Computed values

Compound; Symmetry; Case; Theory; Remark; Result; lab value
IrCo3; Pm-3m; -; PBE; -; V/N 11.9 A^3/atom; -
Ge2WCrTe6; -; 2D sheet; rSCAN; -; largest local spin magnetic moment μ_spin 3.005 μ_B; -
δ-SnAu; -; -; PBE; -; "elastic stiffness constant C13 53.38 GPa; elastic stiffness constant C33 136.8 GPa; elastic stiffness constant C44 24.62 GPa"; -
GaLuO3; C2/m; -; PBE; -; E_form -2.78 eV per atom; -
Ga2CoLi; Fm-3m; -; SevenNet-0 (machine-learned potential); -; E_form -0.31 eV per atom; -
ordered Hf0.5Zr1.5CN; Cm; -3% (001) biaxial strain; PET-OMAD-S (machine-learned potential); -; V/N 11.6 A^3/atom; -
Sn8AuSb; C222; -; PBE; doubtful: the k-mesh, or the interpolation on it, may be too coarse; electronic density of states near the Fermi level (within about 0.2 eV) 0.547 states/eV per atom; -
TaBiPb2O6; R-3; under uniaxial strain of -2% in the [11-20] direction; PBE; -; CBM effective mass 0.64 m₀; -
Hf2LaNaO6; Amm2; -; PBE; -; harmonic mean of the directional hole effective masses 1.450 m₀; -
ZnCu2Cl6; C2/m; -; PBE+D3(BJ); -; "theoretical density 3.634 g cm⁻³; mean nearest-neighbor separation 2.314 angstrom; a-axis lattice constant 5.961 angstrom; b-axis length 10.88 angstrom; c 5.936 angstrom; angle β between the conventional lattice vectors a and c 105.9 °"; -
Fe3Zr2Ge; P63/mmc; -3.6% (0001) biaxial strain; LDA; -; "electronic density of states near the Fermi level (within about 0.4 eV) 0.782 states/eV per atom; spin polarization ratio near the Fermi energy -9.17 %; largest local spin magnetic moment μ_spin 1.325 μ_B; elastic strain energy 45.90 meV per atom; average in-plane stress (σxx + σyy)/2 (tensile > 0) -15.51 GPa"; -
zinc-blende InP; F-43m; +2% uniaxial strain along [111]; r2SCAN+rVV10; -; CBM effective mass 0.07 m₀; unstrained InP (F-43m): electron mass 0.078 m_e (Γ valley)
AlMnCsF6; Imma; -; r²SCAN; -; net spin moment 0.00 μB per atom; -
Pt6GeSb; I4mm; -; LDA; -; electronic density of states near the Fermi level (within about 0.2 eV) 0.686 states/eV per atom; -
alpha-Si3N4; P31c; -; PBEsol; without LO-TO splitting; highest-frequency Γ mode without LO–TO splitting 1013 1/cm; highest zone-centre phonon 1034 cm⁻¹ (powder, Raman spectroscopy at room temperature)
Ba2Mn2Sb3Bi; Immm; -; PBE; -; first-shell Sb bond distance (max.) 3.200 angstrom; -